Simulation summary

At the vdW-DF-cx level, MgO (space group P3m1) shows a volume of 12.4 Å^3/atom. When MgO (Fm-3m) is measured, the volume is 9.34 Å³/atom (diffraction).
According to r²SCAN+rVV10, trigonal Se (space group P3121) (at 2 GPa) has a volume of 24.4 Å^3/atom. Experimentally, Se (P3121) at ambient pressure has a volume of 27.26 Å³/atom (diffraction).
According to sX-LDA, Cs2KOI (space group #123) has a volume of 34.0 Å^3/atom.
At the HISS+SOC level, InAl4N2P3 (space group #160) (+3% (10-10) biaxial strain) shows a volume of 17.6 Å^3/atom.
At the HSE06+D3 level, ZnI2 (zinc(II) iodide) (space group #164) (at the lattice parameters of ZnAt2) (remark: without LO-TO splitting) shows an ω_max(Γ) of 150 cm⁻¹.
According to GW (G0W0@PBE), Na2HfCl4Br2 (space group #87) has a calculated lowest direct band-gap energy E_dir of 6.288 eV.
According to PET-OMAD-S (machine-learned potential), Rb2YScSe4 (space group #10) (+1.2% strain applied along the [001] axis) has a volume of 28.3 Å^3/atom.
At the r²SCAN+D3(BJ)-ATM level, Li2SiO3 (dilithium metasilicate) (space group #9) (remark: doubtful) shows a hole eff. mass (directional harmonic avg.) of 7.093 m_e.
At the rSCAN level, LiCuAl2O4 (space group #166) (SL with (m, n) = (2, 2)) (remark: doubtful: it includes the strain energy of another functional's geometry) shows an enthalpy of formation of -2.58 eV per atom.
At the TM level, B11 TiAg (remark: doubtful) shows a mean Fermi speed of 4.219 10⁵ m/s.
At the SevenNet-l3i5 (machine-learned potential) level, MgY2GeO6 (space group R-3) shows an enthalpy of formation of -2.80 eV per atom.
At the PET-MAD-S 1.6 (machine-learned potential) level, LiO (dilithium peroxide) (space group #12) shows a volume of 8.8 Å^3/atom. Measurements on LiO (P63/mmc) find a volume of 8.37 Å³/atom (diffraction).
According to optB88-vdW, Ni7Cu (space group #225) (at the lattice parameters of Ni7Ag) has a density of states within about 0.2 eV of the Fermi energy of 1.522 states/eV per atom, a spin polarization around the Fermi energy of -74.67 % and a largest single-site spin moment (m_max) of 0.592 μ_B.
At the DFT (r2SCAN) level, NiPdAg2O4 (space group P2/m) shows an average distance from Pd to its 4 nearest neighbors of 1.995 Å and an average distance from Ni to its 4 nearest neighbors of 1.867 Å.
At the hybrid DFT (HSE06) level, Sc2Ni2Ge (space group #71) shows a density of states within about 0.2 eV of the Fermi energy of 0.437 states/eV per atom.
At the GAM level, Hf2Ir (space group #140) (remark: without LO-TO splitting) shows an ω_max(Γ) of 189 cm⁻¹.